Simulation summary

La3V4O12 [Im-3] by GGA-PBE → largest atomic moment 0.62 μB, magnetisation 0.00 T, size of the spin polarisation at Fermi level 0.0 %, lead of parallel spins over the best other order -24.3 meV per magnetic atom
Mo2Pb3F12 [P-6] by r²SCAN → largest atomic moment 1.14 μB, magnetisation 0.00 T, lead of parallel spins over the best other order -203 meV per magnetic atom
MoMnCl6 [P1] by r2SCAN+U+rVV10 (remark: the magnetic order is undecided) → largest atomic moment 4.44 μB, magnetisation 0.00 T, lead of parallel spins over the best other order 0.0 meV per magnetic atom
U2Ir3Zn14 [R-3m] by GGA-PBE → largest atomic moment 2.33 μB, magnetisation 0.00 T, size of the spin polarisation at Fermi level 0.0 %, lead of parallel spins over the best other order -13 meV per magnetic atom
FeF2 (ferrous fluoride) [C2/m] by HSE → largest atomic moment 3.45 μB, magnetisation 0.40 T, lead of parallel spins over the best other order -14 meV per magnetic atom [experiment: FeF2 (P42/mnm): ordered moment 4 μB (for Fe, 23 K); FeF2 (amorphous): saturation moment per atom 1.3 μB (film, approximate; saturated at high field, below 21 K, magnetization)]
Ni2GaOF5 [I41md] by r²SCAN → largest atomic moment 1.71 μB, magnetisation 0.00 T, lead of parallel spins over the best other order -20 meV per magnetic atom
IrEuP [P2_13] by r²SCAN → largest atomic moment 6.72 μB, magnetisation 1.31 T, size of the spin polarisation at Fermi level 79 %, lead of parallel spins over the best other order 3 meV per magnetic atom
OsN2F4 [C2/m] by r²SCAN → largest atomic moment 0.65 μB, magnetisation 0.00 T, lead of parallel spins over the best other order -117 meV per magnetic atom
CuLaF6 [R-3m] by r²SCAN → largest atomic moment 1.21 μB, magnetisation 0.00 T, lead of parallel spins over the best other order -22 meV per magnetic atom
RuMoP [P-62m] by r²SCAN (remark: the magnetic order is undecided) → largest atomic moment 0.40 μB, magnetisation 0.07 T, size of the spin polarisation at Fermi level 22 %, lead of parallel spins over the best other order -1 meV per magnetic atom
CuS2Br6 [P-1] by r2SCAN+rVV10 → largest atomic moment 0.39 μB, magnetisation 0.00 T, lead of parallel spins over the best other order -16 meV per magnetic atom
FeCr(BO3)2 [R-3] by r2SCAN+U → largest atomic moment 4.06 μB, magnetisation 0.26 T, lead of parallel spins over the best other order -58 meV per magnetic atom
CsCl-type NiMn by r²SCAN → largest atomic moment 3.78 μB, magnetisation 2.25 T, size of the spin polarisation at Fermi level 40 %, lead of parallel spins over the best other order 125.6 meV per magnetic atom
VCrFe2O6 [R3] by r2SCAN+U → largest atomic moment 3.89 μB, magnetisation 0.00 T, lead of parallel spins over the best other order -160 meV per magnetic atom
NiFeO5P [C2/c] by r2SCAN+U → largest atomic moment 3.98 μB, magnetisation 0.00 T, lead of parallel spins over the best other order -64 meV per magnetic atom
MnK4O3I2 [P2_1/m] by r2SCAN+rVV10 → largest atomic moment 2.40 μB, magnetisation 0.00 T, lead of parallel spins over the best other order -164 meV per magnetic atom
CrNbH7 [C2/c] by r²SCAN → largest atomic moment 2.62 μB, magnetisation 0.00 T, lead of parallel spins over the best other order -38 meV per magnetic atom
FeMn [Pm-3m] by r²SCAN → largest atomic moment 3.26 μB, magnetisation 0.00 T, size of the spin polarisation at Fermi level 0.0 %, lead of parallel spins over the best other order -123 meV per magnetic atom
CrAlCl6 [R3] by r2SCAN+U+rVV10 (remark: the magnetic order is undecided) → largest atomic moment 2.73 μB, magnetisation 0.20 T, lead of parallel spins over the best other order 0.0 meV per magnetic atom
CoSrCl4 [I4_1/a] by r2SCAN+U+rVV10 → largest atomic moment 2.62 μB, magnetisation 0.00 T, lead of parallel spins over the best other order -2 meV per magnetic atom
V2Ba2Na3Se8 [P1] by r²SCAN → largest atomic moment 0.91 μB, magnetisation 0.03 T, lead of parallel spins over the best other order 0.0 meV per magnetic atom
IrUPN [R-3m] by r²SCAN (remark: the magnetic order is undecided) → largest atomic moment 1.08 μB, magnetisation 0.23 T, lead of parallel spins over the best other order 3 meV per magnetic atom
GaCr3C [Pm-3m] by r²SCAN → largest atomic moment 2.11 μB, magnetisation 1.39 T, size of the spin polarisation at Fermi level 1 %, lead of parallel spins over the best other order 15 meV per magnetic atom
Al2NiYb [Cmcm] by r²SCAN → largest atomic moment 0.30 μB, magnetisation 0.05 T, size of the spin polarisation at Fermi level 61 %, lead of parallel spins over the best other order 0.0 meV per magnetic atom
FeKH3 [P6_3/mmc] by r²SCAN (remark: the magnetic order is undecided) → largest atomic moment 1.95 μB, magnetisation 0.39 T, size of the spin polarisation at Fermi level 47 %, lead of parallel spins over the best other order 1.3 meV per magnetic atom
Fe4Na3O8 [P1] by r2SCAN+rVV10 → largest atomic moment 3.45 μB, magnetisation 0.06 T, lead of parallel spins over the best other order -366.9 meV per magnetic atom
CrBeCs2Cl6 [P-1] by r2SCAN+rVV10 → largest atomic moment 3.37 μB, magnetisation 0.00 T, lead of parallel spins over the best other order -70 meV per magnetic atom
CsMnI3 (cesium manganese triiodide) [Pm-3m] by r2SCAN+rVV10 → largest atomic moment 4.48 μB, magnetisation 0.00 T, lead of parallel spins over the best other order -55 meV per magnetic atom [experiment: CsMnI3 (P63/mmc): ordered moment 3.7 μB (powder, for Mn, neutron diffraction)]
Mn2OF2 [I-42d] by r2SCAN+U → largest atomic moment 4.11 μB, magnetisation 0.00 T, lead of parallel spins over the best other order -87 meV per magnetic atom
Al3Pd2Gd [P6/mmm] by r²SCAN → largest atomic moment 7.11 μB, magnetisation 0.00 T, size of the spin polarisation at Fermi level 0.0 %, lead of parallel spins over the best other order -4 meV per magnetic atom
AlCo2Th2C [Immm] by r²SCAN → largest atomic moment 1.00 μB, magnetisation 0.00 T, size of the spin polarisation at Fermi level 0.0 %, lead of parallel spins over the best other order -10 meV per magnetic atom
InGdSr2S4 [I4/mmm] by GGA-PBE → largest atomic moment 6.80 μB, magnetisation 0.00 T, size of the spin polarisation at Fermi level 0.0 %, lead of parallel spins over the best other order -1 meV per magnetic atom